Calculated properties

When fluorite-type CoSi$_{2}$ (biaxial ε$_{∥}$ = +2%, (110) plane) is calculated with LDA, the V/N is 12.6 Å3/atom. In experiments on unstrained CoSi2 (Fm-3m), the volume is 12.87 Å³/atom (diffraction).

When Pb3Zn2Se5 (space group R3m) (+2% biaxial strain in the (0001) plane) is calculated with r2SCAN+rVV10, the theoretical minimum direct band gap is 1.005 eV.